Computed values

Ga1 O6 Sc3 [No. 146], P = 5 GPa by PBE0 -> theoretical band gap E_g 6.81 eV
Mg2 S1 Te1 [No. 160] by DFT-PBE -> theoretical minimum direct band gap 1.440 eV
Pb1 Sn1 [No. 51] by DFT-PBE -> volume per atom 40.0 Å^3/atom
Ga1 In3 P1 Sb3 [No. 25], (001) biaxial strain, ε = +2.25% by DFT-PBE -> volume per atom 32.9 Å^3/atom
F4 Mn1 Ni1 [No. 65] by LDA+U (remark: not the ground state) -> electron effective mass m* 1.76 m₀
CdZnO2 [P3m1], +1.2% biaxial strain in the (0001) plane by DFT-PBEsol -> strain energy 1.412 meV per atom, avg. in-plane stress (+ = tension) 1.676 GPa
C1 Rh3 Sc1 [No. 221] by DFT-r2SCAN (remark: doubtful) -> ΔE_f -0.58 eV atom⁻¹
As1 Na4 P3 Zn4 [No. 215] by DFT-PBE -> mass density 3.649 g/cm³, average nearest-neighbour interatomic distance 2.674 angstrom, cell length a 6.191 angstrom, mean bond length between the Na site and its 10 nearest neighbours 2.930 angstrom
GaB3N2P2 [Pmm2] by MACE-MPA-0+D3(BJ) (machine-learned potential) (remark: without LO-TO splitting) -> highest phonon wavenumber at q = 0 (without LO–TO splitting) 1255 cm^-1
Al4 As2 N1 P1 [No. 160] by DFT (LDA) -> theoretical band gap E_g 0.00 eV
Be1 Te2 [No. 205] by DFT-PBE -> mass density 6.294 g/cm³, average nearest-neighbour interatomic distance 2.711 angstrom, cell length a 6.533 angstrom, mean bond length between the Be site and its 6 nearest neighbours 2.711 angstrom
Hf1 N2 Nb1 [No. 123] by DFT-PBEsol -> volume per atom 10.9 Å^3/atom
LaNdFeO4 [I4mm] by DFT-PBEsol -> volume per atom 13.5 Å^3/atom
Y2HfTiO7 [Cm], +1% biaxial strain in the (100) plane, other dimensions held by PET-OMAD-S (machine-learned potential) -> strain energy 2.149 meV per atom, avg. in-plane stress (+ = tension) 2.253 GPa
As1 Br1 Na1 Y1 [No. 160], (0001) biaxial strain, ε = -2% by DFT (LDA) -> lowest optical-branch frequency at the BZ center (negative for an imaginary mode) 78.08 cm^-1, relative permittivity ε_r (electronic contribution, averaged over directions) 6.971
1T-TiSe₂, (0001) biaxial strain, ε = -1.5% by DFT (LDA) -> volume per atom 19.7 Å^3/atom; vs experiment: unstrained TiSe2 (P-3m1): volume = 21.60 Å³/atom (diffraction)
Sn5Pb7Si4 [P3m1] by MACE-MPA-0 (machine-learned potential) -> volume per atom 33.8 Å^3/atom
Ge1 Mn6 Pb1 [No. 123] by PET-OMat-S (machine-learned potential) (remark: not the ground state) -> C44 113.3 GPa, polycrystalline Poisson's ratio ν (Hill average) 0.243, isotropic aggregate V_P 4.316 km s⁻¹, transverse wave speed c_T in a polycrystalline solid 2.515 km s⁻¹, Debye temperature from elastic constants 351.6 K
B2 YCu, P = 2 GPa by SevenNet-0 (machine-learned potential) -> volume per atom 20.5 Å^3/atom
t-ZrO₂, +3.6% uniaxial strain parallel to [110] by DFT-PBEsol -> harmonic mean of the directional hole effective masses 1.342 m₀, strain energy 17.91 meV per atom, axial stress under uniaxial loading (tensile positive) 14.61 GPa
Cd1 Cl4 Mg1, atomically thin sheet, uniaxial strain of -1% in the sheet plane, transverse to the shortest primitive vector by HSE06@PBE -> theoretical band gap E_g 5.80 eV
C12 Cd1 Na1 [No. 191] by DFT-PBEsol -> volume per atom 12.9 Å^3/atom
Ag6 Al1 Sb1 [No. 25] by DFT (LDA) -> volume per atom 16.9 Å^3/atom
δ-WN [P-6m2] by DFT-PBEsol -> C13 281.7 GPa, C33 748.2 GPa, C44 128.1 GPa
2H-MoTe2 [P63/mmc], +1.5% biaxial strain in the (0001) plane, other dimensions held by DFT (LDA) -> electron effective mass m* 0.54 m₀
InBNSb [Pmm2] by vdW-DF-C09 -> electronic DOS in a window of about ±0.2 eV centered on the Fermi energy 0.291 states/eV per atom
In1 N7 Sc6 [No. 166], P = 6 GPa by optB88-vdW -> volume per atom 11.4 Å^3/atom
Bi1 In1 S1 Te2, atomically thin sheet by rSCAN (remark: doubtful) -> ionization energy 5.81 eV
Co3 Ni3 Ru2 [No. 115] by DFT-PBEsol -> volume per atom 11.1 Å^3/atom
IrNiGe2 [Pmn21], +3% biaxial strain in the (001) plane, other dimensions held by DFT-PBE -> theoretical band gap E_g 0.00 eV
Al3 Cu2 Ir1 [No. 42], with the lattice vectors of CoCu₂Al₃ by DFT-PBEsol -> average nearest-neighbour interatomic distance 2.446 angstrom, mean bond length between the Ir site and its 13 nearest neighbours 2.753 angstrom
Co2 Pd1 Si8 Ti1 [No. 123] by MACE-MPA-0 (machine-learned potential) -> volume per atom 14.5 Å^3/atom